First-principles data

Ta3GaB3 [Imm2, #44] / PET-OMAD-S (machine-learned potential) (remark: doubtful: it relaxed to a cell whose proportions differ from the given one's by over 8%) / bulk modulus B 194 GPa
Sr3V2O8 [R-3m, #166], (10-10) plane strained biaxially by +3% / r2SCAN+SOC / cell volume per atom 14.5 A^3/atom [expt.: unstrained Sr3V2O8 (R-3m): volume 14.10 Å³/atom (diffraction)]